First-principles data

We ran GGA-PBEsol on SnSi2CGe2 (No. 44) (under biaxial strain of +2.4% in the (001) plane, other dimensions fixed) and found that its DOS near E_F (about ±0.2 eV) is 0.223 states/eV per atom and its half-trace of the in-plane stress tensor (compression negative) is 4.186 GPa. We ran LAK on LiAgCuSe2 (No. 12) and found that its DOS near E_F (about ±0.2 eV) is 0.253 states/eV per atom. When Mn3Ni3Ge2 (R-3m) is calculated with GGA-PBEsol, the DOS near E_F (about ±0.2 eV) is 1.028 states/eV per atom, the near-E_F spin polarization is 15.83 % and the largest on-site spin moment is 1.960 Bohr magnetons. When AuCuSn2 (No. 164) (biaxially strained by +1.6% in the (0001) plane) is calculated with GGA-PBEsol, the DOS near E_F (about ±0.2 eV) is 0.349 states/eV per atom and the average band velocity magnitude at E_F is 10.83 10⁵ m/s. We ran GGA-PBE on WCo4Ni3 (No. 115) and found that its DOS near E_F (about ±0.2 eV) is 0.892 states/eV per atom, its near-E_F spin polarization is -70.55 % and its largest on-site spin moment is 1.817 Bohr magnetons. When ordered Ga0.5In0.5As (No. 123) is calculated with GGA-PBEsol, the DOS near E_F (about ±0.2 eV) is 0.372 states/eV per atom and the average band velocity magnitude at E_F is 9.221 10⁵ m/s. We ran DFT-LDA on Ti2ZrMoC4 (No. 12) (under biaxial strain of -1.5% in the (001) plane, other dimensions fixed) and found that its DOS near E_F (about ±0.2 eV) is 0.323 states/eV per atom, its ΔE vs. the undeformed cell is 11.23 meV atom⁻¹ and its half-trace of the in-plane stress tensor (compression negative) is -12.00 GPa. When an atomically thin sheet of ZrSeTe is calculated with PW91, the DOS near E_F (about ±0.2 eV) is 0.213 states/eV per atom. When Ir3Pt (No. 221) is calculated with GGA-PBEsol, the DOS near E_F (about ±0.2 eV) is 1.227 states/eV per atom, the shear modulus (VRH average) is 191.7 GPa, the E_Hill is 488.7 GPa, the stiffness matrix element C11 is 563.7 GPa, the stiffness matrix element C12 is 259.9 GPa and the stiffness matrix element C44 is 224.0 GPa. Experiment gives FeNi3 (Pm-3m) a C11 of 250.8 GPa (rectangular parallelepiped resonance). We ran GGA-PBE on awaruite (FeNi3) and found that its DOS near E_F (about ±0.2 eV) is 0.772 states/eV per atom, its average band velocity magnitude at E_F is 2.850 10⁵ m/s, its near-E_F spin polarization is -60.19 %, its shear modulus (VRH average) is 94.95 GPa, its E_Hill is 244.9 GPa and its stiffness matrix element C11 is 275.1 GPa. When Au2InSnSb2 (R3m) (-1.5% uniaxial strain along [0001]) is calculated with GGA-PBE, the DOS near E_F (about ±0.2 eV) is 0.418 states/eV per atom, the ΔE vs. the undeformed cell is 0.120 meV atom⁻¹ and the axial stress under uniaxial loading (tensile positive) is -0.177 GPa. When Ni2Cu2In3Sn (No. 25) is calculated with r²SCAN, the DOS near E_F (about ±0.2 eV) is 0.459 states/eV per atom.